{"formula": "Pt3Ta", "sg": "P21/m", "xc": "BEEF-vdW", "unit-cell parameter a [Å]": 4.947, "lattice parameter b [Å]": 5.624, "length of lattice vector c [Å]": 9.424, "∠(a, c) [deg]": 100.60}
{"formula": "layered perovskite O4RuSr2", "sg": "I4/mmm", "xc": "HSE06+D3", "unit-cell parameter a [Å]": 3.842, "length of lattice vector c [Å]": 12.577, "measured": "a = 3.875, c = 12.728 Å (K2NiF4 type)"}
{"formula": "skutterudite As3Co", "xc": "revPBE+D3", "unit-cell parameter a [Å]": 8.122, "measured": "a = 8.206 Å (skutterudite, 298 K)"}
{"formula": "EuGa2Se4", "sg": "Fddd", "xc": "PBE", "unit-cell parameter a [Å]": 12.935, "lattice parameter b [Å]": 21.487, "length of lattice vector c [Å]": 21.761, "measured": "a = 12.736, b = 21.336, c = 21.579 Å (diffraction, on the paper's own axes)"}
{"formula": "Cs5P5Se12", "sg": "P-4", "xc": "PBE0", "unit-cell parameter a [Å]": 14.294, "length of lattice vector c [Å]": 7.691, "measured": "a = 13.968, c = 7.546 Å (292 K, diffraction)"}
{"formula": "cubic H2Pr", "xc": "rev-vdW-DF2", "unit-cell parameter a [Å]": 5.533, "measured": "a = 5.518 Å"}
{"formula": "Ge3NiY", "sg": "Cmmm", "xc": "vdW-DF-cx", "unit-cell parameter a [Å]": 4.056, "lattice parameter b [Å]": 21.484, "length of lattice vector c [Å]": 4.041, "measured": "a = 4.06, b = 21.529, c = 4.063 Å (SmNiGe3-type orthorhombic, powder XRD, on the paper's own axes)"}
{"formula": "B1 LaS", "xc": "r²SCAN+D3", "unit-cell parameter a [Å]": 5.859, "measured": "a = 5.852 Å (fcc)"}